{"formula": "Tl2Pb2S3", "sg": "C2/m", "case": "(001) plane strained biaxially by -1%", "xc": "rVV10", "calculated E_gap [eV]": 0.26}
{"formula": "ScTlGeCl6", "sg": "P312", "xc": "LDA", "volume per atom [Å³ per atom]": 26.8}
{"formula": "Zr4Nb4SiGe3", "sg": "I4mm", "xc": "PBEsol", "lowest optical-branch frequency at the BZ center (negative for an imaginary mode) [cm-1]": 84.16}
{"formula": "BeZnGe2N4", "sg": "I-4", "case": "at 1.5 gigapascals", "xc": "PBEsol", "static dielectric constant": 10.1}
{"formula": "CdAs2", "sg": "P43212", "xc": "r2SCAN+D3(BJ)", "volume per atom [Å³ per atom]": 26.9}
{"formula": "MnCo2Ge", "sg": "Fm-3m", "case": "uniaxial strain ε = -0.8% along [111]", "xc": "r²SCAN", "volume per atom [Å³ per atom]": 11.4}
{"formula": "LaSeCl", "sg": "F-43m", "xc": "PBEsol", "lowest optical-branch frequency at the BZ center (negative for an imaginary mode) [cm-1]": 135.5, "average electronic part of the relative permittivity": 5.863, "threshold energy for strong absorption (10 per micrometer) [eV]": 3.261, "reflectivity at 589 nm [%]": 21.92, "refractive index n (λ = 589 nm)": 2.761, "optical extinction coefficient at a wavelength of 589 nm": 0.000}
{"formula": "Ba2TlAlO5", "sg": "Imma", "xc": "r²SCAN", "density [g/cm3]": 6.727, "average nearest-neighbor distance [Å]": 2.096, "lattice parameter along the a axis [Å]": 5.897, "b lattice parameter [Å]": 15.64, "cell parameter along the c axis [Å]": 6.272, "mean bond length between the Tl site and its 6 nearest neighbours [Å]": 2.262}
{"formula": "YMn2Ge2", "sg": "I4/mmm", "xc": "r²SCAN", "formation energy from the elements [eV per atom]": -0.59}
{"formula": "PbGeSi3", "sg": "R3m", "xc": "mBEEF", "DOS within ~0.2 eV of E_F [states/eV per atom]": 0.114}
{"formula": "RbZnAuS2", "sg": "Cmme", "xc": "vdW-DF-C09", "volume per atom [Å³ per atom]": 23.6}
{"formula": "GaIn2BP4", "sg": "Pm", "xc": "PET-OMat-S+D3(BJ) (machine-learned potential)", "maximum phonon frequency at Γ (simulation cell) [cm-1]": 663.9}
{"formula": "MgPd2Ga", "sg": "P4/mmm", "xc": "SOGGA", "volume per atom [Å³ per atom]": 14.6}
{"formula": "RbSi", "sg": "P3m1", "xc": "r2SCAN+D3(BJ)", "remark": "doubtful", "Fermi velocity averaged over the Fermi surface [10⁵ m/s]": 3.245}
{"formula": "TaGa2", "sg": "P4/mmm", "xc": "TPSS", "calculated E_gap [eV]": 0.00}
{"formula": "Rb2Pb2S3", "sg": "C2/m", "xc": "HSE06", "volume per atom [Å³ per atom]": 34.9}
{"formula": "NaLi2Lu3S6", "sg": "C2/m", "xc": "r²SCAN", "directionally averaged hole effective mass (harmonic mean) [m_0]": 0.641, "maximum phonon frequency at Γ (simulation cell) [cm-1]": 297.0, "mixing energy relative to LiLuS2 and NaLuS2 in the R-3m structure [meV/atom]": 8.821}
{"formula": "CaZn2Al2Se6", "sg": "P1", "xc": "r²SCAN", "density [g/cm3]": 4.012, "average nearest-neighbor distance [Å]": 2.422, "lattice parameter along the a axis [Å]": 7.233, "b lattice parameter [Å]": 7.258, "cell parameter along the c axis [Å]": 7.477, "mean bond length between the Zn site and its 4 nearest neighbours [Å]": 2.455}
{"formula": "Y3ScS4", "sg": "Pm-3m", "xc": "PBEsol", "DOS within ~0.4 eV of E_F [states/eV per atom]": 0.467, "G_Hill [GPa]": 49.19, "Young's modulus (Voigt–Reuss–Hill average) [GPa]": 127.6, "maximum phonon frequency at Γ (simulation cell) [cm-1]": 319.8, "mixing energy relative to ScS and YS in the Fm-3m structure [meV/atom]": 28.32, "ν_VRH": 0.297}
{"formula": "Sc2SiO2", "sg": "I4/mmm", "xc": "optB86b-vdW", "DOS within ~0.4 eV of E_F [states/eV per atom]": 0.254}
{"formula": "ZnV2O6", "sg": "C2", "case": "+3.6% shear strain between [010] and [001]", "xc": "PBEsol", "remark": "without LO-TO splitting", "maximum zone-center phonon frequency (no LO-TO splitting) [cm-1]": 985, "experimental value": "unstrained ZnV2O6 (C2/m): highest zone-centre phonon = 914 cm⁻¹ (powder, Raman)"}
{"formula": "CuHg2InTe4", "sg": "I-42m", "xc": "HSE06", "calculated E_gap [eV]": 0.42}
{"formula": "3R-WS2", "case": "[1-100]–[11-20] shear strain: +3%", "xc": "r2SCAN+D3(BJ)", "total energy per atom referenced to zero strain [meV/atom]": 5.002, "shear stress [GPa]": 2.968}
{"formula": "SrSe3", "sg": "P-421m", "xc": "GLLB-SC", "electron effective mass [m_0]": 0.67}